First-principles data

r²SCAN predicts that MnS2 in R-3m has a net spin moment of 1.00 μ_B/atom.
r2SCAN+SOC gives Zr2Co in I4/mmm a net spin moment of 0.49 μ_B/atom.
MVS predicts that TiFe2Co2Au in Imm2 (+2% biaxial strain in the (001) plane) (remark: doubtful) has a net spin moment of 1.24 μ_B/atom.
HSE gives MoSSe in P21/m (on the lattice of SnSSe) a net spin moment of 0.67 μ_B/atom.
PBEsol+SOC predicts that hcp Co in P63/mmc (+2% uniaxial strain along [1-100]) has a net spin moment of 1.58 μ_B/atom. Experimentally, unstrained Co (hexagonal, P63/mmc) has a saturation moment per atom of 1.715 μB (near 0 K).
LDA+U predicts that SrVF6 in R-3m (-1% biaxial strain in the (11-20) plane) has a net spin moment of 0.12 μ_B/atom.
GGA-PBEsol gives Mn3FeAl6 in Amm2 a net spin moment of 0.44 μ_B/atom.
r²SCAN predicts that TiFeO3 in Amm2 has a net spin moment of 0.80 μ_B/atom.
LAK gives FePd in I41/amd (+1% biaxial strain in the (001) plane, other dimensions held) a net spin moment of 1.75 μ_B/atom. Measurements on unstrained Fe0.5Pd0.5 (alloy, Fm-3m) find a saturation moment per atom of 1.586 μB.
r²SCAN predicts that MgY2Cu in P4mm (on the lattice of MgY2Ag) (remark: doubtful: two programs disagree under PBEsol) has a net spin moment of 0.35 μ_B/atom.
LDA (VWN) predicts that Co3Ge in Pm-3m has a net spin moment of 0.74 μ_B/atom.
r²SCAN gives Ti2CrMn2Fe in C2/m (on the lattice of Zr2CrMn2Fe) (remark: doubtful) a net spin moment of 1.25 μ_B/atom.